Computed values

Compound	Symmetry	System	Method	Remark	Result	expt.
B19 TiPd	Pmma	(100) surface, 6.8 Å film	HSE	-	calculated band-gap energy 0.0 eV	-
LaScO3	P21/m	-	TASK	doubtful	hole effective mass (harmonic mean over directions) 2.041 m₀	-
Nb6RhAu	Pm-3	substitutional zirconium impurity at the niobium site (Zr_Nb), 1/24 substitution	r²SCAN	-	lattice parameter a 5.193 Å; average nearest-neighbor distance at the 14-coordinate dopant site 3.042 Å; relative change in mean atomic volume 0.660 %	-
NaCl-type USb	-	(001) facet, 15.2 Å thin film	GGA-PBEsol	doubtful	net spin moment 1.4 μB/atom	-
Ca4N2BrI	R-3m	(11-20) facet, 5.6 Å thin film	r²SCAN	-	CBM depth below vacuum 2.2 eV	-
Ca2Ag	I4/mmm	(100) facet, 7.3 Å thin film	r²SCAN+SOC	-	work function 3.0 eV	-
Pb7Se4Te3	Immm	-	DD-PBE0	-	calculated maximum bandgap in the neighbourhood of the Fermi energy 0.648 eV; calculated ε(lowest unoccupied) − ε(highest occupied) 0.648 eV	-
ScRuCoP2	I-4m2	-	HSE	doubtful: it includes the strain energy of another functional's geometry	E_form -1.0 eV per atom	-
Hf2RhAu3	P4mm	substitutional zirconium impurity at the hafnium site (Zr_Hf) (next to 6 Au and 4 Rh), 1/8 substitution	GGA-PBEsol	-	D(E) averaged from about 0.4 eV below to about 0.4 eV above E_F 0.450 states/eV per atom	-
Ru4Ir	R-3m	(10-11) facet, 4.6 Å thin film	GGA-PBEsol	-	work function 4.8 eV	-
Ta6PdRhPt4	I4/mmm	-	GGA-PBEsol	-	bulk modulus 263 GPa	-
HfRuPtSi2	I-4m2	(100) surface, 3.9 Å film	r²SCAN	-	specific surface energy 1.9 J/m2	-
Co3Sn7	Im-3m	Sb substituting for Sn (7-fold site), 1 in 28	r²SCAN+SOC	doubtful: it includes the strain energy of another functional's geometry	energy of substitution 0.2 eV	-
Pd3Se	I-4	-	GGA-PBEsol	-	lattice parameter a 10.09 Å; lattice parameter c 4.848 Å; calculated density 10.72 g/cm^3; average nearest-neighbor distance 2.484 Å; closest atom–atom distance 2.448 Å	-
Cs2TlMnCl6	Fm-3m	neutral manganese vacancy defect (v_Mn), 40 atoms per supercell	r²SCAN-L	-	D(E) averaged from about 0.4 eV below to about 0.4 eV above E_F 0.054 states/eV per atom; spin polarization P close to the Fermi level 54.93 %; total magnetization of the cell 15 μ_B; maximum spin magnetic moment on a single atom 4.404 μ_B	-
KBiSSe	R3m	(11-20) facet, 6.2 Å thin film	r²SCAN	-	CBM depth below vacuum 3.3 eV	-
La2Pd3AuAs4	P-4m2	neutral Pd vacancy (5-fold site), 30-atom cell	MS0	-	D(E) averaged from about 0.4 eV below to about 0.4 eV above E_F 0.379 states/eV per atom	-
CaTi2O4	Cmcm	Ga substituting for Ti, 1 in 12	r²SCAN	-	lattice parameter a 3.080 Å; unit-cell parameter b 9.698 Å; lattice parameter c 9.993 Å; average nearest-neighbor distance at the 6-coordinate dopant site 2.010 Å; relative change in mean atomic volume -0.184 %	-
CoAgCu2	R3m	(11-20) surface, 7.8 Å film	PET-OMat-S (machine-learned potential)	-	specific surface energy 1.2 J/m2	-
Ca3Pt2Ni7	R-3m	neutral calcium vacancy defect (v_Ca) (16-fold site), 36 atoms per supercell	GGA-PBEsol	-	D(E) averaged from about 0.4 eV below to about 0.4 eV above E_F 1.175 states/eV per atom; spin polarization P close to the Fermi level -19.51 %; maximum spin magnetic moment on a single atom 0.319 μ_B	-
La3Au2Ag3	P31m	substitutional copper impurity at the gold site (Cu_Au), 1/6 substitution	GGA-PBEsol	-	D(E) averaged from about 0.4 eV below to about 0.4 eV above E_F 0.749 states/eV per atom	-
anti-K2NiF4-type K4OBr2	-	(100) facet, 12.8 Å thin film	r²SCAN	-	calculated E_g^dir 1.298 eV	-
FeCo4Al5	P4/mmm	(110) facet, 4.0 Å thin film	PBEsol+SOC	-	D(E) averaged from about 0.2 eV below to about 0.2 eV above E_F 1.246 states/eV per atom; maximum spin magnetic moment on a single atom 2.150 μ_B; largest orbital moment magnitude on any atom 0.056 μ_B	-
ScIrSn	P-62m	(10-10) facet, 13.0 Å thin film	HSE	-	calculated band-gap energy 0.0 eV	-
Sr2H2BrI	P4mm	neutral bromine self-interstitial (Br_i), 24 atoms per supercell	r²SCAN+rVV10	-	total magnetization of the cell 1 μ_B; maximum spin magnetic moment on a single atom 0.080 μ_B	-
CeCu2Si2	-	(100) film, about 8 Å thick, with La for the outermost Ce	GGA-PBEsol	-	work function 3.8 eV	-
FeCoNi3	I4mm	(110) facet, 6.9 Å thin film	HISS	doubtful: the cells may be in different spin or electronic states, so their differences needn't come from the stated change	net spin moment 1.6 μB/atom	-
FeSi-type RuSi	P213	Mo substituting for Ru, 1 in 16	HSE	-	calculated maximum bandgap in the neighbourhood of the Fermi energy 0.337 eV; calculated ε(lowest unoccupied) − ε(highest occupied) 0.000 eV	undoped RuSi (P213): band gap = 0.31 eV (activated resistivity)
α-Ga4GeO8	-	-	r²SCAN+D3(BJ)-ATM	-	calculated maximum bandgap in the neighbourhood of the Fermi energy 3.061 eV; calculated ε(lowest unoccupied) − ε(highest occupied) 3.061 eV	-
L12 PtNi3	Pm-3m	(111) facet, 8.3 Å thin film	LDA	-	D(E) averaged from about 0.2 eV below to about 0.2 eV above E_F 1.770 states/eV per atom; spin polarization P close to the Fermi level -59.48 %; maximum spin magnetic moment on a single atom 0.672 μ_B; MAE per atom (> 0 for easy axis) 0.125 meV per atom; MCA energy per film area (positive: easy axis, negative: easy plane) 1.460 mJ/m²; orbital magnetic moment of the most magnetic element 0.021 μ_B	-
Cd3HgSeTe3	Cm	(010) surface, 4.5 Å film	HISS	-	CBM depth below vacuum 3.4 eV	-
HfTi3C2N2	P4mm	Mn substituting for Ti (site 1 of 3), 1 in 12	HSE	doubtful: it includes the strain energy of another functional's geometry	energy of substitution 2.8 eV	-